{"formula": "MoNiAg2Al6", "sg": "Amm2", "case": "uniaxially strained by -3% along [100]", "xc": "MS-PBEl", "calculated band gap Eg [eV]": 0.00}
{"formula": "6R-TaSe2", "sg": "R3m", "case": "+0.5% biaxial strain in the (0001) plane", "xc": "BEEF-vdW", "density of states within about 0.2 eV of the Fermi energy [states/eV per atom]": 0.637}
{"formula": "CuFeO2", "sg": "P6_3/mmc", "case": "↑↑ spin arrangement", "xc": "DFT-PBEsol", "magnetic moment [μB/atom]": 0.25, "experiment": "CuFeO2 (delafossite, rhombohedral, R-3m): saturation moment per atom = 1.25 μB (powder, in a saturating field, 8 K, pulsed-field magnetization)"}
{"formula": "CdGa7", "sg": "Fm-3m", "xc": "GAM", "incompressibility [GPa]": 51}
{"formula": "TaVAl6", "sg": "Cmmm", "case": "under biaxial strain of +1% in the (010) plane", "xc": "DFT (r2SCAN)", "atomic volume [Å³/atom]": 15.3}
{"formula": "Sr3Bi2Se6", "sg": "R-3m", "xc": "r²SCAN+D3(BJ)", "lattice constant a [Å]": 4.297, "cell length c [Å]": 61.40, "calculated density [g/cm3]": 5.859, "average nearest-neighbor distance ⟨dNN⟩ [Å]": 3.009, "shortest Se–neighbor distance in the first coordination shell [Å]": 2.878, "maximum first-shell Se–neighbour separation r_max [Å]": 3.130}
{"formula": "Ir3Pt2Ag", "sg": "Cm", "xc": "DFT (LDA)", "density of states within about 0.2 eV of the Fermi energy [states/eV per atom]": 1.155}
{"formula": "ZnHgV2O7", "sg": "C2/m", "case": "C2 order with 67% unlike pairs", "xc": "DFT (r2SCAN)", "optical absorption threshold at 10 per micron [eV]": 2.831, "reflectivity at 589 nm [%]": 20.38, "refractive index at a wavelength of 589 nm": 2.646, "k at 589 nm": 0.024, "refractive index at a wavelength of 193 nm": 1.751, "k at 193 nm": 1.483}